formula  space group  system  method  computed band gap [eV]  lab value
CoZnTe2  P-3m1, No. 164  uniaxial strain ε = +0.75% along [11-20]  AM05  0.00  -
TaRhIr2  P4/mmm  -  DFT-r2SCAN  0.00  -
LaLuAl2O6  Pmma, No. 51  Pmma ordered phase, 33% dissimilar pairs  DFT-PBE  4.33  -
ZrSnS4  -  sheet, +2.4% uniaxial strain in its plane, at right angles to a shortest lattice vector  HSE06@PBE  1.12  -
LaBiAl2O6  P4/nbm  -  DFT-PBE  2.81  -
hafnium silicate  Cmmm, No. 65  4.5 GPa  PBE0@PBE  4.53  HfSiO4 (amorphous) at ambient pressure: band gap 6.0 eV
GaAlO3  R32, No. 155  (0001) plane strained biaxially by +2%  HSE06@PBE  5.37  GaAlO3 (alloy, R-3c): band gap 6.45 eV (film, XPS energy-loss onset)
AuPb4  Ccce, No. 68  shear strain of +1.8% between the [100] and [001] directions  DFT-r2SCAN  0.00  -